First-principles data

COS (R3m), at 4.5 GPa / rVV10 / volume per atom 15.9 A^3/atom
Li6PO5Br (F-43m) / r2SCAN+D4 / frequency of the lowest Γ-point optical mode (negative values denote imaginary frequencies) 86.55 cm^-1 / ⟨ε_∞⟩ 2.741 / isotropically averaged refractive index n(λ → ∞) 1.656 / birefringence (n_e − n_o) 0.000
Al3GaO4 (P1) / r2SCAN+D3(BJ) / calculated energy gap 2.82 eV
ZnCuRhHf (I-4m2) / HSE / formation energy -0.51 eV/atom
HgPbS2 (P-3m1) / PET-OMAD-S (machine-learned potential) / frequency of the lowest Γ-point optical mode (negative values denote imaginary frequencies) 37.52 cm^-1
Al2Mg3O6 (R3m) / HSE / calculated smallest valence-to-conduction band gap at the same k-point 5.474 eV
Ag2Ba2SeTeCl2 (P4mm) / HSE / volume per atom 28.3 A^3/atom
CGe2Si5 (I-42m), shear strain of +2.25% between the [110] and [001] directions / PET-OMat-S+D3(BJ) (machine-learned potential) (remark: without LO-TO splitting) / ω_max(Γ) 676 cm^-1
vanadium pentoxide (V2O5) (P-1), ε_[100] = -1%, uniaxial / DD-r2SCANH / calculated energy gap 3.71 eV [observed: unstrained V2O5 (Pmmn): optical gap = 2.31 eV (powder, diffuse reflectance)]
Pd3WMo2Hf6 (Cmmm) / SevenNet-l3i5 (machine-learned potential) / formation energy -0.47 eV/atom
InRh2Co (Fm-3m) / HSE / compression modulus 174 GPa
Zn5Si (P-62m) / r²SCAN / near-Fermi-level density of states (DOS, window half-width ≈ 0.2 eV) 0.287 states/eV per atom / Drude plasma energy ħω_p averaged over directions 8.287 eV / in-plane Drude plasma frequency 7.652 eV / Drude ħω_p (c-axis component) 9.430 eV / orientationally averaged ρλ figure of merit 8.688 10⁻¹⁶ Ω m² / resistivity–mean free path product in the basal plane 9.888 10⁻¹⁶ Ω m²
TaPtTl (F-43m) / MS2 / conduction-band effective mass 0.68 m_e
Ba2AuAs (Fm-3m) / LDA / volume per atom 29.4 A^3/atom
BiSb3SeTe5 (Pm) / LDA / formation energy -0.16 eV/atom
Ga2GeTe (I-42d), +1% biaxial strain in the (001) plane / PET-OMat-S (machine-learned potential) (remark: without LO-TO splitting) / ω_max(Γ) 267 cm^-1